1. orthorhombic B2NP(110) [No. 26], slab thickness = 10.0 Å: WC ionization potential 5.2 eV
2. hexagonal lanthanum(III) bromide [No. 176]: DFT-PBEsol lattice constant a 7.920 Å, lattice constant c 4.450 Å, density 5.202 g/cm³, mean distance to the nearest neighbour 3.063 Å, mean distance from La to its 9 nearest neighbours 3.087 Å [lab value: a = 7.965, c = 4.512 Å, density = 5.1 g/cm³]
3. monoclinic nickel(II) tungstate(010) [No. 14], slab thickness = 7.0 Å: DFT-PBEsol largest spin moment on one atom 1.507 μB
4. Ni2Cu4Sn7Sb [Pm]: DFT-PBEsol density 8.162 g/cm³, mean distance to the nearest neighbour 2.564 Å, lattice constant a 7.272 Å, lattice constant b 4.199 Å, lattice constant c 9.150 Å, β of the conventional cell 105.3 °
5. Ag15In4Bi [P4/mmm]: DFT-r2SCAN (remark: doubtful) density of states within about 0.4 eV of the Fermi level 0.304 states/eV per atom
6. tetragonal ScTa8 [No. 139]: r2SCAN-L calculated band gap 0.0 eV
7. YbZn11 [I41/amd], neutral Yb-on-Zn antisite (site 2 of 3), 24-atom cell, Yb-rich: optPBE-vdW (remark: doubtful: it includes the strain energy of another functional's geometry) formation energy 1.6 eV
8. orthorhombic Fe3N2(001) [No. 62], slab thickness = 16.5 Å: SevenNet-l3i5 (machine-learned potential) surface energy 1.3 J/m2